First-principles data

With DFT (PBEsol), we obtain for Mg2LiIr3In2 [P-4m2] (on the lattice of Mg2LiNi3In2) a computed band-gap energy of 0.0 eV. With DFT (PBEsol), we obtain for In2AuGaP4 [Pmm2] (+2.4% biaxial strain in the (100) plane) a first-shell Ga bond distance (max.) of 2.396 angstrom and an out-of-plane strain normal to (100) of -1.931 %. Calculations on YScAlN3 [C2/m] with DFT (PBE) yield a computed direct band gap of 1.262 eV. Calculations on Sn3Si4C5Ge2 [Cm] with DFT (PBEsol) yield a density of electronic states g(E) within roughly 0.4 eV on either side of the Fermi level of 0.182 states/eV per atom. With B3LYP, we obtain for Li2ClBr [P3m1] (+2% biaxial strain in the (0001) plane, other dimensions held) a computed direct band gap of 6.730 eV. Calculations on Mn3Ga [Pm-3n] with PET-OMat-S (machine-learned potential) yield an aggregate compressional wave velocity V_P of 6.131 km s⁻¹, a speed of sound (shear waves, polycrystal) of 3.518 km s⁻¹ and a Θ_D (elastic) of 513.6 K. Calculations on CsCaI2Br [Pmmm] with GW (G0W0 from LDA) yield a computed band-gap energy of 5.6 eV. Calculations on MgInAlO4 [R3m] with SevenNet-0 (machine-learned potential) yield an elastic constant C44 of 60.24 GPa, a Poisson's ratio (Voigt–Reuss–Hill average) of 0.331, an aggregate compressional wave velocity V_P of 6.978 km s⁻¹, a speed of sound (shear waves, polycrystal) of 3.507 km s⁻¹ and a Θ_D (elastic) of 518.0 K. With DFT (PBE), we obtain for Mn2Fe2CoNi3 [P4mm] (remark: doubtful) a magnetization M of 0.1 μB/atom. With DFT (PBEsol), we obtain for In2Ga3AlP6 [Cm] (-1.5% uniaxial strain along [010]) a computed direct band gap of 1.177 eV. Calculations on PdInSn2 [P-3m1] with PET-OMat-S (machine-learned potential) yield a volume per atom of 25 Å³/atom. Experiment gives AlSb (F-43m) a bulk modulus of 56 GPa. With MACE-MPA-0 (machine-learned potential), we obtain for wurtzite AlSb a bulk elastic modulus of 52 GPa. With MS2, we obtain for TaNbC2 [C2] a density of electronic states g(E) within roughly 0.4 eV on either side of the Fermi level of 0.327 states/eV per atom. With DFT (PBEsol), we obtain for a 2D sheet of GeS2 a valence band maximum below the vacuum level of 5.6 eV. Calculations on Sc2YInO6 [R3] with r2SCAN meta-GGA yield a volume per atom of 13 Å³/atom. Calculations on rock-salt HfN [Fm-3m] with DFT (PBE) (remark: without LO-TO splitting) yield a maximum zone-center phonon frequency (no LO-TO splitting) of 490 1/cm. With r2SCAN+rVV10, we obtain for MoRuSi [F-43m] a volume per atom of 16 Å³/atom. With PET-OMAD-S (machine-learned potential), we obtain for W3TaSi8 [P2/m] a formation energy per atom of -0.5 eV atom⁻¹. Calculations on HfZr2Ti2N5 [R-3m] (-2.4% biaxial strain in the (0001) plane) with SevenNet-l3i5 (machine-learned potential) yield a volume per atom of 11 Å³/atom. In experiments on NaBiO3 (R-3), the volume is 14.30 Å³/atom (diffraction). Calculations on NaBiO3 [R3c] with DFT (PBE) yield a volume per atom of 14 Å³/atom. With PBE+D3(BJ), we obtain for In2SeS [R3m] (+2.25% shear strain between [1-100] and [0001]) a lowest optical-branch frequency at the BZ center (negative for an imaginary mode) of 40.37 1/cm. With DFT (PBE), we obtain for a sheet of TaWTe4 a mean distance to the closest neighbouring atom of 2.759 angstrom, a vertical height h between the lowest and highest atoms of 3.812 angstrom, a cell length a of 3.614 angstrom, a unit cell dimension b of 6.263 angstrom and a ⟨d_NN⟩ (Te site, 3-fold coordination) of 2.782 angstrom. Calculations on ReFe3N [Pm-3m] with DFT (PBEsol) yield a magnetization M of 0.9 μB/atom. With PBE+D4, we obtain for In3GaSe3S [P3m1] (remark: doubtful: it includes the strain energy of another functional's geometry) a formation energy per atom of -0.5 eV atom⁻¹.